Computed values

compound, symmetry, case, experimental value, functional, remark, result
cubic manganese(III) oxide, -, -, "a = 9.411 Å (bixbyite, cubic)", DFT (r2SCAN), -, lattice constant a 9.409 Å
neodymium scandium germanide NdScGe, I4/mmm, -, "a = 4.312, c = 15.813 Å (single crystal, single-crystal X-ray diffraction)", DFT (PBEsol), -, lattice constant a 4.245 Å; lattice constant c 15.83 Å; density 6.097 g/cm³; mean distance to the nearest neighbour 2.957 Å; shortest distance between two atoms 2.867 Å
Ca4PdN2, Cmcm, "Ba substituting for Ca (4-fold site), 1 in 16", -, hybrid DFT (HSE06), -, lattice constant a 3.749 Å; lattice constant b 12.30 Å; lattice constant c 12.33 Å; mean distance from the doped site to its 4 nearest neighbours 2.789 Å; change in volume per atom 2.937 %
Ca-Zn compound CaZn11, I4_1/amd, "Al_Zn (site 3 of 3), 1 of 22 replaced", -, DFT (r2SCAN), -, lattice constant a 10.52 Å; lattice constant c 6.753 Å; mean distance from the doped site to its 10 nearest neighbours 2.697 Å; change in volume per atom 0.593 %
beryllium zinc selenide BeZn3Se4, R3m, "Cl_Se (site 4 of 4), 1 of 16 replaced", -, DFT (r2SCAN), -, lattice constant a 3.923 Å; lattice constant c 38.82 Å; mean distance from the doped site to its 4 nearest neighbours 2.475 Å; change in volume per atom 0.917 %
Ti-Mn-Ru-Al compound TiMnRuAl, F-43m, "Zn_Mn, 1 of 8 replaced", -, DFT (r2SCAN), doubtful, lattice constant a 6.100 Å; mean distance from the doped site to its 8 nearest neighbours 2.632 Å; change in volume per atom -0.362 %
Mg-La-Al compound MgLa2Al, P4/mmm, "Zn_Al, 1 of 8 replaced", -, DFT (r2SCAN), -, lattice constant a 3.840 Å; lattice constant c 8.019 Å; mean distance from the doped site to its 8 nearest neighbours 3.250 Å; change in volume per atom -0.306 %
Hf2ZrS3Se3, R3, "Mo_Zr, 1 of 4 replaced", -, r2SCAN+rVV10, -, lattice constant a 6.370 Å; lattice constant c 18.14 Å; mean distance from the doped site to its 6 nearest neighbours 2.552 Å; change in volume per atom -1.338 %
Cs2PdS2, Immm, -, -, hybrid DFT (HSE06), -, lattice constant a 3.707 Å; lattice constant b 7.580 Å; lattice constant c 10.46 Å; density 4.931 g/cm³; mean distance to the nearest neighbour 2.851 Å; shortest distance between two atoms 2.393 Å
L12 PdCu3, Pm-3m, "Mo substituting for Pd, 25% Mo", -, DFT (r2SCAN), -, lattice constant a 3.684 Å; mean distance from the doped site to its 12 nearest neighbours 2.590 Å; change in volume per atom 0.996 %
Cs3ReO4, Imm2, "As substituting for O (5-fold site), 6.25% As", -, DFT (PBEsol), -, lattice constant a 6.528 Å; lattice constant b 9.528 Å; lattice constant c 6.723 Å; mean distance from the doped site to its nearest neighbour 2.323 Å; change in volume per atom 7.782 %
Ti-Nb compound Ti3Nb13, Amm2, "Hf_Nb (site 2 of 7), 3.85% Hf doping", -, DFT (r2SCAN), -, lattice constant a 6.623 Å; lattice constant b 9.292 Å; lattice constant c 9.350 Å; mean distance from the doped site to its 8 nearest neighbours 2.934 Å; change in volume per atom 0.831 %
La-Ag-Sn compound La2Ag2Sn3, P2_1/m, -, -, DFT (r2SCAN), -, lattice constant a 4.800 Å; lattice constant b 7.532 Å; lattice constant c 10.50 Å
cadmium zinc telluride CdZn5Te6, P3m1, "In_Zn (site 4 of 5), 1 of 15 replaced", -, DFT (r2SCAN), -, lattice constant a 4.412 Å; lattice constant c 21.58 Å; mean distance from the doped site to its 4 nearest neighbours 2.905 Å; change in volume per atom 2.320 %
magnesium vanadium aluminum carbide MgV4AlC2, P-6m2, -, -, DFT (r2SCAN), -, lattice constant a 2.917 Å; lattice constant c 13.57 Å; density 4.633 g/cm³; mean distance to the nearest neighbour 2.210 Å; shortest distance between two atoms 1.994 Å
Ba2Au3Ge, Pmm2, -, -, DFT (r2SCAN), -, lattice constant a 4.418 Å; lattice constant b 4.707 Å; lattice constant c 8.121 Å
iron germanide Fe3Ge, Pm-3m, "Zr_Fe, 8.33% Zr doping", -, DFT (PBEsol), -, lattice constant a 3.652 Å; mean distance from the doped site to its 12 nearest neighbours 2.667 Å; change in volume per atom 5.845 %
Cr-Fe-Ir compound CrFeIr2, Pmm2, "W_Cr, 1 of 8 replaced", -, DFT (r2SCAN), doubtful, lattice constant a 2.782 Å; lattice constant b 4.263 Å; lattice constant c 4.547 Å; mean distance from the doped site to its 12 nearest neighbours 2.685 Å; change in volume per atom 8.152 %
beryllium mercury telluride BeHg3Te4, Amm2, "I_Te (next to 1 Be and 3 Hg), 1 of 16 replaced", -, DFT (r2SCAN), -, lattice constant a 4.461 Å; lattice constant b 9.096 Å; lattice constant c 12.86 Å; mean distance from the doped site to its 4 nearest neighbours 3.158 Å; change in volume per atom 2.025 %
cobalt silicide Co3Si, P6_3/mmc, "In_Si, 1 of 6 replaced", -, DFT (r2SCAN), "doubtful: the cells may be in different spin or electronic states, so their differences needn't come from the stated change", lattice constant a 4.970 Å; lattice constant c 4.126 Å; mean distance from the doped site to its 12 nearest neighbours 2.590 Å; change in volume per atom 8.942 %
In8P3Sb5, Cm, "Zn substituting for In (site 5 of 8), 1 in 24", -, DFT (r2SCAN), -, lattice constant a 7.671 Å; lattice constant b 4.432 Å; lattice constant c 29.41 Å; mean distance from the doped site to its 4 nearest neighbours 2.612 Å; change in volume per atom -1.268 %
MgTa4Rh5, P4/mmm, -, -, DFT (r2SCAN), -, lattice constant a 2.908 Å; lattice constant c 18.34 Å; density 13.53 g/cm³; mean distance to the nearest neighbour 2.742 Å; shortest distance between two atoms 2.693 Å
kotulskite (palladium monotelluride), -, "Ta_Pd, 1 of 16 replaced", -, DFT (r2SCAN), -, lattice constant a 4.200 Å; lattice constant c 5.742 Å; mean distance from the doped site to its 8 nearest neighbours 2.831 Å; change in volume per atom 0.952 %
Mo3VSeTe7, P3m1, "Sb_Te (site 6 of 7), 1 of 21 replaced", -, r2SCAN+rVV10, -, lattice constant a 3.512 Å; lattice constant c 28.06 Å; mean distance from the doped site to its 3 nearest neighbours 2.778 Å; change in volume per atom -0.388 %